* ZnSiO3 (space group R3c): DFT-r2SCAN mean atomic volume 8 A^3/atom; vs measured: ZnSiO3 (C2/c): volume = 11.05 Å³/atom (diffraction)
* TaAgCu (space group P4/nmm), -0.5% uniaxial strain along [100]: optB88-vdW mean atomic volume 16 A^3/atom
* ZnY2GeN4 (space group I-42m): SevenNet-0 (machine-learned potential) mean atomic volume 15 A^3/atom
* Nb2SSe3 (space group P3m1): DFT (LDA) mean atomic volume 20 A^3/atom
* Au3Sc5 (space group #123): DFT-PBEsol mean atomic volume 20 A^3/atom
* zinc tungsten oxide (space group #30): DFT-HSE06 mean atomic volume 11 A^3/atom; vs measured: ZnWO4 (P2/c): volume = 11.07 Å³/atom (293 K, diffraction)
* CuCo2 (space group #164): DFT-PBEsol mean atomic volume 11 A^3/atom
* Ni2PtGe4 (space group #166): r2SCAN+rVV10 mean atomic volume 15 A^3/atom
* SnGeSi6 (space group #82), (100) plane strained biaxially by -1.2%: DFT-PBEsol mean atomic volume 22 A^3/atom
* Y2PtZnO6 (space group R-3): DFT-PBEsol mean atomic volume 12 A^3/atom
* Ga2HgCoSr (space group #123): revTPSS mean atomic volume 21 A^3/atom
* Sc2RuFeO6 (space group P4/mmm): DFT-r2SCAN mean atomic volume 11 A^3/atom
* HgPb3Se2Te2 (space group #166): DFT-r2SCAN mean atomic volume 30 A^3/atom
* TaCo2ScO6 (space group #146): HSE12s (remark: doubtful: the cells may be in different spin or electronic states, so their differences needn't come from the stated change) mean atomic volume 10 A^3/atom
* Mg4Co8Al3Si (space group Pm-3m): DFT-PBEsol mean atomic volume 12 A^3/atom
* PdLa4O8 (space group #65): PET-OMAD-S (machine-learned potential) mean atomic volume 15 A^3/atom
* niobium diphosphide (space group #12), (010) plane strained biaxially by -2%: SG4 mean atomic volume 15 A^3/atom
* Zr2Hf3C4N (space group #160): DFT-PBEsol mean atomic volume 12 A^3/atom
* Co2MoTi3Si3 (space group #38), (001) plane strained biaxially by -1%: DFT-HSE06 mean atomic volume 13 A^3/atom
* CuNi4Pt5 (space group #123): PET-OMat-S (machine-learned potential) mean atomic volume 13 A^3/atom
* NiMn4Ta5 (space group #123), 4 GPa: DFT-PBEsol mean atomic volume 14 A^3/atom
* Cr3Ti2Hf2N7 (space group #160): DFT-PBEsol mean atomic volume 10 A^3/atom
* tetragonal yttrium disilicide: DFT-PBEsol mean atomic volume 19 A^3/atom; vs measured: YSi2 (P6/mmm): volume = 17.71 Å³/atom (diffraction)
* AlPt5 (space group #65): EAM (force field) mean atomic volume 15 A^3/atom
* TiNb2O6 (space group #15): DFT-PBEsol mean atomic volume 11 A^3/atom
* C18H14N2S4 (space group P21/c), -0.5% biaxial strain in the (100) plane: r2SCAN+D3(BJ) mean atomic volume 11 A^3/atom; vs measured: unstrained C18H14N2S4 (P21/c): volume = 11.28 Å³/atom (295 K, diffraction)
* Hf2SiGeO8 (space group #119): DFT-r2SCAN mean atomic volume 11 A^3/atom
* Al3Pt2 (space group #164), uniaxial strain ∥ [11-20]: +1%: DFT-r2SCAN mean atomic volume 16 A^3/atom
* In5Ga3Te4Se4 (space group P3m1), at 4 GPa: HSE06+D3 mean atomic volume 27 A^3/atom
* urea phase IV (CH4N2O), 1 GPa: r2SCAN+D3(BJ) mean atomic volume 8 A^3/atom
* C16H24Cl2N2O4 (space group #2): rVV10 mean atomic volume 9 A^3/atom; vs measured: volume = 8.71 Å³/atom (100 K, diffraction)
* CsCl-type AlPd, (001) plane strained biaxially by +1.6%: optB88-vdW (remark: doubtful: the k-mesh, or the interpolation on it, may be too coarse) mean atomic volume 15 A^3/atom